Calculated properties

cubic lutetium pyrosilicate (Fd-3m) | MACE-MPA-0 (machine-learned potential) | lowest zone-centre optic mode frequency (negative when imaginary): 33.13 1/cm
Ba2In2O5 (Ima2), +0.5% biaxial strain in the (001) plane | r2SCAN | longest center-to-vertex distance in the O coordination polyhedron: 2.333 Å | lattice strain perpendicular to the (001) planes: -0.418 %
triclinic C16H4Cl4As4 (P-1) | HSE06+D3(BJ) (remark: doubtful: it includes the strain energy of another functional's geometry) | ΔH_f: 0.28 eV per atom
orthorhombic VPd5 (Cmmm) | MEAM (force field) | V/N: 14.6 Å3/atom
RbPbTe2 (I4/mcm) | PBEsol | density of states within about 0.2 eV of the Fermi energy: 0.359 states/eV per atom
Sn2Pb3Si3 (Amm2), +1.5% biaxial strain in the (001) plane | r2SCAN | longest center-to-vertex distance in the Pb coordination polyhedron: 2.908 Å | lattice strain perpendicular to the (001) planes: -1.478 %
hexagonal Hf3Pd2Al3 (P-62m), at the lattice parameters of Hf3Pd2In3 | rev-vdW-DF2 | density of states within about 0.2 eV of the Fermi energy: 0.637 states/eV per atom
BaVSSe2 (Amm2), spins ferromagnetic | r2SCAN | net magnetization: 0.20 μB per atom
triclinic C14H4S12 (P-1), at 4 GPa | r2SCAN+D3(BJ)-ATM | V/N: 12.9 Å3/atom [measured: C14H4S12 (P-1) at ambient pressure: volume 15.67 Å³/atom (292 K, diffraction)]
monoclinic Fe2Pt3Pd7 (C2/m), applied [010]–[100] shear of +3.6% | MACE-MPA-0 (machine-learned potential) | E_strained − E_unstrained: 5.120 meV per atom | stress in shear: 3.021 GPa
Y2RuNiGe4 (Amm2) | PBEsol | calculated energy gap: 0.00 eV
orthorhombic Pb2ZnS3 (Amm2) | r2SCAN | calculated energy gap: 0.74 eV
CoAg6Al (P4/mmm) | PBEsol (remark: not the ground state; doubtful) | ΔH_f: 0.13 eV per atom
cubic YOs2 (Fd-3m) | r2SCAN | calculated energy gap: 0.00 eV [measured: YOs2 (P63/mmc): band gap 0 eV (a metal, no gap)]
monoclinic LiBi4Ta3O14 (C2/c) | WC | calculated minimum direct band gap: 3.310 eV [measured: band gap 3.5 eV (UV-visible spectra)]
BaPbMnO4 (I4mm) | mBJ (remark: doubtful) | conduction-band effective mass: 0.47 m_e
orthorhombic V3B4 (Immm), uniaxial [001] strain of +1.5% | r2SCAN | density of states within about 0.2 eV of the Fermi energy: 0.390 states/eV per atom | E_strained − E_unstrained: 3.630 meV per atom | uniaxial stress (+ tensile, − compressive): 9.078 GPa
orthorhombic Bi2SbS4 (Imma) | r2SCAN | V/N: 26.6 Å3/atom
MgYRh2Ga2 (P-3m1) | r2SCAN | ΔH_f: -0.79 eV per atom
hexagonal Ti4SnSiC2 (P-6m2), uniaxial [11-20] strain of +1%, laterally clamped | v2-sregTM | density of states within about 0.2 eV of the Fermi energy: 0.411 states/eV per atom
trigonal boron sulfide (P3121) | LDA | directionally averaged hole effective mass (harmonic mean): 1.739 m_e | Voigt–Reuss–Hill shear modulus: 26.61 GPa | Young's modulus (Voigt–Reuss–Hill average): 64.30 GPa | elastic tensor component C11: 80.39 GPa | elastic tensor component C12: 25.36 GPa
MnP-type PdGe (Pnma), at 7.5 GPa | vdW-DF | density of states within about 0.2 eV of the Fermi energy: 0.234 states/eV per atom
rhombohedral GdAlH6 (R-3m) | SevenNet-l3i5 (machine-learned potential) | lowest zone-centre optic mode frequency (negative when imaginary): -275.0 1/cm
monoclinic C2H8MgN2O4Se2 (P21/c), at 8 GPa | r2SCAN+rVV10 | V/N: 9.5 Å3/atom